First-principles data

Compound & Symmetry & Functional & Remark & Result & observed \\
\hline
TaWCrAsP2 & Cm & MACE-MPA-0 (machine-learned potential) & - & shear modulus (VRH average) 104.3 GPa; E_Hill 263.2 GPa; Hill-averaged Poisson ratio 0.262; polycrystalline longitudinal sound velocity 5.586 km s⁻¹; transverse wave speed c_T in a polycrystalline solid 3.172 km s⁻¹; Debye temperature derived from elastic moduli 427.8 K & - \\
wurtzite aluminium antimonide & - & DFT (PBE) & - & shear modulus (VRH average) 28.49 GPa; E_Hill 71.64 GPa; elastic constant C11 90.65 GPa; elastic constant C12 32.06 GPa; elastic constant C13 22.79 GPa & AlSb (F-43m): shear modulus = 31.9 GPa, Young's modulus = 83 GPa (polycrystal, 298 K) \\
ScAl3N4 & Pm-3m & PET-OMAD-S (machine-learned potential) & - & shear modulus (VRH average) 196.8 GPa; E_Hill 467.0 GPa; elastic constant C11 442.8 GPa; elastic constant C12 151.2 GPa; elastic constant C44 240.5 GPa; Hill-averaged Poisson ratio 0.187 & - \\
FeZnSSe & Cm & MACE-MPA-0 (machine-learned potential) & doubtful & shear modulus (VRH average) 18.48 GPa; E_Hill 49.65 GPa; highest Γ-point phonon frequency of the simulation cell 271.9 cm⁻¹; Hill-averaged Poisson ratio 0.344; polycrystalline longitudinal sound velocity 4.104 km s⁻¹; transverse wave speed c_T in a polycrystalline solid 2.003 km s⁻¹ & - \\
Sr2HfTaO6 & C2/m & MACE-MPA-0 (machine-learned potential) & - & shear modulus (VRH average) 47.98 GPa; E_Hill 130.7 GPa; Hill-averaged Poisson ratio 0.362; polycrystalline longitudinal sound velocity 5.372 km s⁻¹; transverse wave speed c_T in a polycrystalline solid 2.501 km s⁻¹; Debye temperature derived from elastic moduli 350.8 K & - \\
zinc-blende SiGe & - & DFT (PBE) & - & shear modulus (VRH average) 56.19 GPa; E_Hill 134.3 GPa; elastic constant C11 130.5 GPa; elastic constant C12 45.06 GPa; elastic constant C44 67.50 GPa & - \\
Cd2AsBr & P3m1 & r2SCAN+rVV10 & doubtful: the cell is unstable against strain in DFT & shear modulus (VRH average) 5.30 GPa; E_Hill 15.09 GPa; elastic constant C11 56.09 GPa; elastic constant C12 51.07 GPa; elastic constant C13 15.44 GPa; elastic constant C33 39.05 GPa & - \\
rock-salt ScN & Fm-3m & PET-OMAD-S (machine-learned potential) & - & shear modulus (VRH average) 162.2 GPa; E_Hill 379.6 GPa; elastic constant C11 404.2 GPa; elastic constant C12 85.39 GPa; elastic constant C44 164.2 GPa; Hill-averaged Poisson ratio 0.170 & - \\